{"formula": "sodium magnesium chloride (NaMgCl3)", "sg": "R3c", "xc": "r2SCAN+rVV10", "remark": "without LO-TO splitting", "ω_max(Γ) [1/cm]": 288}
{"formula": "sodium tetrafluorobromate (NaBrF4)", "sg": "I4/mcm", "xc": "r²SCAN", "remark": "without LO-TO splitting", "ω_max(Γ) [1/cm]": 515}
{"formula": "LiHgB3O6", "sg": "C2/m", "xc": "HSE", "remark": "without LO-TO splitting", "ω_max(Γ) [1/cm]": 1542}
{"formula": "KNbB2O6", "sg": "Cm", "xc": "r²SCAN", "remark": "without LO-TO splitting", "ω_max(Γ) [1/cm]": 1362}
{"formula": "Be2ThB2O7", "sg": "Pmn21", "xc": "r²SCAN", "remark": "without LO-TO splitting", "ω_max(Γ) [1/cm]": 1179}
{"formula": "Bi2ZrB2O8", "sg": "R-3m", "xc": "r2SCAN+rVV10", "remark": "without LO-TO splitting", "ω_max(Γ) [1/cm]": 993}
{"formula": "NaAlPo2", "sg": "I4/mcm", "xc": "r2SCAN+rVV10", "remark": "without LO-TO splitting", "ω_max(Γ) [1/cm]": 309}
{"formula": "α-cesium chloride", "sg": "Pm-3m", "xc": "r2SCAN+rVV10", "remark": "without LO-TO splitting", "ω_max(Γ) [1/cm]": 107, "observed": "CsCl (Pm-3m): highest zone-centre phonon = 101 cm⁻¹ (film, far-infrared transmission)"}